DFT results

Task: estimate the SCAN result for InScAl2N4 (space group #119).
Answer: electron band mass 0.53 mₑ

Q: What does LDA give for LiLuO2 (space group #141)?
A: The electron band mass is 0.43 mₑ.

Q: What does PET-OMat-S (machine-learned potential) give for Na2SeS (space group #186) (biaxially strained by -0.8% in the (10-10) plane)?
A: The atomic volume is 24.1 Å3/atom.

Q: What does GGA-PBEsol give for Pb2ZnSTe2 (space group I4/mmm)?
A: The ΔH_f is -0.25 eV/atom.

Q: What does PET-OMat-S (machine-learned potential) give for MgNi2 (space group #62)?
A: The bulk modulus B is 119 GPa.

Q: What does rev-vdW-DF2 give for Zr6AuBi2 (space group P-62m)?
A: The density of states within about 0.2 eV of the Fermi energy is 0.702 states/eV per atom.

Task: estimate the r²SCAN result for Lu5BiSe4 (space group #71).
Answer: ρ 9.849 g/cm^3, average nearest-neighbour interatomic distance 2.818 Å, lattice constant a 4.082 Å, lattice constant b 5.753 Å, unit-cell parameter c 20.10 Å and mean distance d_avg of the 6 nearest atoms from the Lu site 2.870 Å

Q: What does r²SCAN give for TlAlW2O8 (space group #164)?
A: The ΔH_f is -2.37 eV/atom.

Q: What does SevenNet-0 (machine-learned potential) give for Ru2Co3Ni2 (space group R3m) (remark: not the ground state)?
A: The G_H is 45.22 GPa, the Young's modulus E in the Hill approximation is 126.9 GPa, the C11 is 302.5 GPa, the C12 is 196.2 GPa, the C13 is 161.5 GPa and the C33 is 320.9 GPa.

Task: estimate the MACE-MPA-0 (machine-learned potential) result for neptunium monoselenide (space group #221) (remark: without LO-TO splitting).
Answer: highest phonon wavenumber at q = 0 (without LO–TO splitting) 128 1/cm

Task: estimate the HSE result for Pb4ZnS2Se3 (space group R-3m).
Answer: electron band mass 0.23 mₑ

Task: estimate the HSE result for SrVSbO6 (space group #2) (P-1 ordered phase, 33% dissimilar pairs).
Answer: calculated bandgap 4.07 eV

Task: estimate the MEAM (force field) result for CrNi4 (space group I4/m).
Answer: lowest optical-branch frequency at the BZ center (negative for an imaginary mode) 199.3 1/cm

Task: estimate the r²SCAN result for MnAu4Mg3 (space group #139) (biaxially strained by +2.25% in the (001) plane, cell otherwise fixed).
Answer: density of states within about 0.2 eV of the Fermi energy 0.305 states/eV per atom, spin polarization P close to the Fermi level -6.41 %, maximum local spin moment 4.240 μB, strain energy E_s 10.42 meV/atom and average in-plane stress (tensile positive) 4.024 GPa

Q: What does GGA-PBEsol give for TiRh4Zn2Ge (space group P4/mmm) (+2% biaxial strain in the (001) plane, other dimensions held)?
A: The density of states within about 0.2 eV of the Fermi energy is 0.342 states/eV per atom, the strain energy E_s is 14.99 meV/atom and the average in-plane stress (tensile positive) is 8.371 GPa.

Q: What does GGA-PBEsol give for FeCo3B4 (space group Pm)?
A: The density of states within about 0.2 eV of the Fermi energy is 0.546 states/eV per atom, the spin polarization P close to the Fermi level is -44.83 % and the maximum local spin moment is 0.810 μB.

Task: estimate the GGA-PBEsol result for Mg2Hf7O16 (space group #148).
Answer: harmonic mean of the directional hole effective masses 4.378 mₑ

Task: estimate the LDA result for Hf2Ti2IrCu (space group #123) (biaxially strained by -2.4% in the (001) plane).
Answer: atomic volume 15.7 Å3/atom

Task: estimate the r²SCAN+D3(BJ) result for CCl2F3I (space group Cmce) (-1.2% uniaxial strain along [001]).
Answer: harmonic mean of the directional hole effective masses 1.393 mₑ, strain energy E_s 0.072 meV/atom and uniaxial stress σ (positive in tension) -0.096 GPa

Q: What does GGA-PBEsol give for CrMoRu6 (space group P-6m2) (+1% uniaxial strain along [11-20])?
A: The atomic volume is 13.4 Å3/atom.

Q: What does MACE-MPA-0 (machine-learned potential) give for CeCu2Si2 (space group I4/mmm)?
A: The atomic volume is 16.5 Å3/atom.
Experiment gives CeCu2Si2 (I4/mmm) a volume of 16.59 Å³/atom (198 K, diffraction).

Q: What does OFR2 give for Co5Pd4Ni (space group P3m1) (+2% uniaxial strain along [1-100])?
A: The density of states within about 0.2 eV of the Fermi energy is 0.963 states/eV per atom, the spin polarization P close to the Fermi level is -68.83 % and the maximum local spin moment is 1.986 μB.

Q: What does GGA-PBEsol give for Hf3ZrIn2C2 (space group #187)?
A: The density of states within about 0.4 eV of the Fermi energy is 0.305 states/eV per atom and the energy difference ΔE with respect to the P3m1 ordered configuration is 0.118 meV/atom.

Task: estimate the r²SCAN result for AuRhGeS4 (space group #74) (biaxially strained by -1.5% in the (100) plane).
Answer: calculated bandgap 0.64 eV

Task: estimate the AM05 result for Ba2Pd4AuBi3 (space group #115).
Answer: atomic volume 24.7 Å3/atom

Task: estimate the PBEsol+DMFT result for inverse Heusler Mn2CoSi (space group F-43m).
Answer: largest persistent d-electron local moment in the paramagnet 2.768 μB and maximum equal-time d-shell moment 3.098 μB

Q: What does GGA-PBEsol give for YGaH6 (space group Fm-3m)?
A: The lowest optical-branch frequency at the BZ center (negative for an imaginary mode) is -255.2 1/cm.

Q: What does HISS give for PbOsF6 (space group #148)?
A: The magnetic moment is 0.25 μB per atom.

Task: estimate the HISS result for Ir3Zn4 (space group #166).
Answer: density of states within about 0.2 eV of the Fermi energy 0.387 states/eV per atom

Q: What does GGA-PBEsol give for AuCu3-type PuAl3 (remark: not the ground state)?
A: The atomic volume is 18.7 Å3/atom.

Q: What does r²SCAN give for Ni2Ru3 (space group #71)?
A: The elastic Debye temperature θ_D is 503.6 K.

Q: What does GGA-PBEsol give for NiAu2CuSn2 (space group Immm)?
A: The atomic volume is 17.3 Å3/atom.